compound; symmetry; system; functional; atomic volume [A^3/atom]; experiment
Na2Li2SrP2; R-3m; -; PBEsol; 20.5; -
TaNb2ZrS8; P3m1; -; HSE06+D3(BJ); 19.0; -
Hg2CuSbS4; I-42m; -; PBEsol; 24.0; -
Cs3KAg2Sb2; Pm; -; HSE06; 41.3; -
Zr3C2S; P6_3/mmc; -; r2SCAN; 14.7; -
CaGeP2O8; C2/m; -; HSE06; 11.7; CaGeP2O8 (C2/c): volume 11.48 Å³/atom (293 K, diffraction)
Ta3TiRh2; P4mm; -; PET-OMat-S (machine-learned potential); 16.6; -
GeSe2 (germanium(IV) selenide); I-42d; -; r2SCAN; 28.2; -
Mg4SSe3; Pm-3m; +1.6% uniaxial strain along [110]; PBEsol; 19.7; -
NbRuMo4; P3m1; -; PET-MAD-S 1.6 (machine-learned potential); 15.7; -
Al3Au2Ba; P6/mmm; -; PBEsol; 20.7; -
Hf2GeSb3; P-4m2; -; LDA; 21.4; -